We ran PBE on a C atom occupying a N lattice site (C(N)) (site 4 of 4) in AlBN2 [No. 160] (1 in 16) and found that its maximum atom-resolved spin moment is 0.286 Bohr magnetons.

We ran PBE on the (11-20) surface of LiCrPBr [P3m1] (3.5 Å film) and found that its maximum atom-resolved spin moment is 3.475 Bohr magnetons.

When a (010)-oriented surface of Mn-Fe compound MnFe2 [No. 65] (8.0 Å film) is calculated with PBE (remark: doubtful), the maximum atom-resolved spin moment is 2.727 Bohr magnetons.

We ran LDA on a 2D sheet of brucite-type H2NiO2 (4 layers) and found that its maximum atom-resolved spin moment is 1.556 Bohr magnetons.

We ran PBE on antiperovskite Mn3GaC and found that its maximum atom-resolved spin moment is 1.367 Bohr magnetons. When it is measured, the ordered moment is 1.8 μB (cubic, for Mn, 4.2 K).

We ran r2SCAN on a neutral Ga vacancy in GaF3 [R-3c] (32-atom cell) and found that its maximum atom-resolved spin moment is 0.494 Bohr magnetons.

We ran PBEsol on manganese chromium oxide (MnCr2O4) [No. 109] and found that its maximum atom-resolved spin moment is 4.198 Bohr magnetons.

When manganese iridium bromide (MnIrBr6) [No. 15] is calculated with rev-vdW-DF2, the maximum atom-resolved spin moment is 3.781 Bohr magnetons.

When the Mn-Sn compound Mn3Sn [No. 194] is calculated with PBE, the maximum atom-resolved spin moment is 1.676 Bohr magnetons. Experimentally, it has an ordered moment of 3 μB (for Mn, by neutron diffraction).

We ran PBEsol+U on manganese sulfide (MnS) [No. 166] and found that its maximum atom-resolved spin moment is 4.449 Bohr magnetons. In the lab, MnS (α, Fm-3m) shows an ordered moment of 5 μB (for Mn, 4.2 K).

We ran PBEsol on Ni2TiO4 [Fd-3m] and found that its maximum atom-resolved spin moment is 1.497 Bohr magnetons.

When manganese boride (MnB2) [No. 191] is calculated with HSEsol (remark: not the ground state), the maximum atom-resolved spin moment is 2.982 Bohr magnetons. In experiments on it, the ordered moment is 2.6 μB (for Mn, 77 K).

When a neutral H interstitial (H(i)) in copper oxide (Cu2O) [No. 224] (24-atom cell) is calculated with PBE, the maximum atom-resolved spin moment is 0.151 Bohr magnetons.

When a neutral vacancy on the Nb sublattice (V(Nb)) in lutetium niobium oxide (LuNbO4) [No. 13] (24-atom cell) is calculated with r2SCAN (remark: doubtful), the maximum atom-resolved spin moment is 0.945 Bohr magnetons.

When a neutral vacancy on the Ca sublattice (V(Ca)) in cesium calcium bromide (CsCaBr3) [No. 194] (30-atom cell) is calculated with r2SCAN (remark: doubtful: the cell's symmetry or starting geometry may have kept it from a lower structure), the maximum atom-resolved spin moment is 0.218 Bohr magnetons.

When LiNbO3-type MnTiO3 is calculated with PBEsol, the maximum atom-resolved spin moment is 4.153 Bohr magnetons. When it is measured, the ordered moment is 3.9 μB (for Mn, at 2 K, by neutron diffraction).

When a 2D sheet of rhombohedral CrBr3 (2 layers) is calculated with LDA, the maximum atom-resolved spin moment is 2.748 Bohr magnetons.

We ran LDA on a 2D sheet of GeCrTe3 [No. 148] (1 layer) and found that its maximum atom-resolved spin moment is 3.423 Bohr magnetons.

When a Te atom occupying a Br lattice site (Te(Br)) in Ti2N2ClBr [No. 25] (1 in 4) is calculated with r2SCAN, the maximum atom-resolved spin moment is 0.300 Bohr magnetons.

When a Cs atom occupying a Ba lattice site (Cs(Ba)) in barium strontium oxide (BaSrO2) [No. 123] (1 in 8) is calculated with vdW-DF-cx, the maximum atom-resolved spin moment is 0.158 Bohr magnetons.

When a Cd atom occupying a Sb lattice site (Cd(Sb)) (site 1 of 2) in a sheet of GeSb2Te4 (1 in 8) is calculated with PBEsol, the maximum atom-resolved spin moment is 0.062 Bohr magnetons.

We ran PBE+D3(BJ) on a 2D sheet of scandium vanadium telluride (ScVTe10) [No. 38] (2 layers) and found that its maximum atom-resolved spin moment is 1.041 Bohr magnetons.

We ran PBEsol on Ca3MnO4 [C2/m] and found that its maximum atom-resolved spin moment is 4.171 Bohr magnetons.

When the Fe2AsI (11-20) surface [No. 187] (5.6 Å film) is calculated with PBEsol, the maximum atom-resolved spin moment is 2.483 Bohr magnetons.

When a 2D sheet of cadmium manganese chloride (CdMnCl4) [No. 12] (2 layers) is calculated with rev-vdW-DF2, the maximum atom-resolved spin moment is 4.436 Bohr magnetons.

When a (010)-oriented surface of lanthanum nickel tin oxide (La2NiSnO6) [No. 14] (5.8 Å film) is calculated with PBE, the maximum atom-resolved spin moment is 1.461 Bohr magnetons.

When a (11-20)-oriented surface of manganese zinc selenide (MnZnSe2) [No. 156] (8.1 Å film) is calculated with LDA, the maximum atom-resolved spin moment is 4.762 Bohr magnetons.

When cubic perovskite SrCrO3 [Pm-3m] is calculated with PBE, the maximum atom-resolved spin moment is 1.421 Bohr magnetons. When SrCrO3 (tetragonal perovskite, P4/mmm) is measured, the ordered moment is 0.8 μB (for Cr, minority tetragonal phase).

We ran LDA on calcite-type CoCO3 (remark: not the ground state) and found that its maximum atom-resolved spin moment is 2.522 Bohr magnetons.

When iron nickel bromide (FeNi2Br6) [No. 12] is calculated with rev-vdW-DF2, the maximum atom-resolved spin moment is 3.492 Bohr magnetons.

We ran PBEsol on dysprosium aluminum oxide (DyAlO3) [No. 167] and found that its maximum atom-resolved spin moment is 4.832 Bohr magnetons. In the lab, DyAlO3 (Pnma) shows an ordered moment of 8.2 μB (for Dy, 1.5 K).

When the (11-20) surface of MnZnOTe [P3m1] (5.9 Å film) is calculated with PBE, the maximum atom-resolved spin moment is 4.397 Bohr magnetons.